Simulation summary

[r2SCAN+D3(BJ)] Mg2Ga2S5 (P-3m1): mean atomic volume = 19.8 Å³/atom
[MACE-MPA-0 (machine-learned potential)] HgZn2Te3 (Imm2): mean atomic volume = 32.1 Å³/atom
[DFT (r2SCAN)] Co3NiCu2 (Pm): mean atomic volume = 11.0 Å³/atom
[SevenNet-0 (machine-learned potential)] La3Co3Sb (P63/m): mean atomic volume = 25.1 Å³/atom
[hybrid DFT (HSE06)] tetragonal silver tantalate: mean atomic volume = 12.2 Å³/atom; vs lab value: AgTaO3 (R3c): volume 12.10 Å³/atom (diffraction)
[DFT (r2SCAN)] Sc4CS3 (Cmmm): mean atomic volume = 16.5 Å³/atom
[hybrid DFT (HSE06)] MgSiPAs (Cc): mean atomic volume = 22.1 Å³/atom
[r2SCAN+rVV10] TiHf8 (P6/mmm): mean atomic volume = 21.2 Å³/atom
[EAM (force field)] cobalt aluminide (P213): mean atomic volume = 14.0 Å³/atom
[DFT (PBEsol)] CaPbOPo (P4/nmm): mean atomic volume = 25.7 Å³/atom
[DFT (PBEsol)] Ti3Ga (Pmmn): mean atomic volume = 15.8 Å³/atom; vs lab value: Ti3Ga (P63/mmc): volume 16.54 Å³/atom (diffraction)
[DFT (PBEsol)] SrCaGe (F-43m): mean atomic volume = 33.2 Å³/atom; vs lab value: SrCaGe (Pnma): volume 30.77 Å³/atom (diffraction)